Computed values

AlB2-type hafnium diboride [#191], at 10 GPa / r2SCAN / V/N: 9.5 Å³ per atom [experiment: HfB2 (P6/mmm) at ambient pressure: volume 9.90 Å³/atom (diffraction)]
cubic lithium bismuthide / PBE / V/N: 19.1 Å³ per atom
c-boron nitride, +0.5% biaxial strain in the (111) plane / non-SCC DFTB (tight binding) / V/N: 6.4 Å³ per atom [experiment: unstrained BN (F-43m): volume 5.91 Å³/atom (diffraction)]
beryllium [#194] / PBE / V/N: 7.9 Å³ per atom [experiment: volume 8.11 Å³/atom (diffraction)]
Cs2PtC2 [#164] / WC / V/N: 27.7 Å³ per atom [experiment: volume 28.71 Å³/atom (diffraction)]
diamond cubic tin, at 0.5 GPa / GFN1-xTB (tight binding) / V/N: 34.1 Å³ per atom [experiment: Sn (Fd-3m) at ambient pressure: volume 34.19 Å³/atom (diffraction)]
TaTiGe2Si2 [F222] / PBEsol / V/N: 14.8 Å³ per atom
sodium azide [#166], at 5 GPa / PET-OMAD-S (machine-learned potential) / V/N: 12.5 Å³ per atom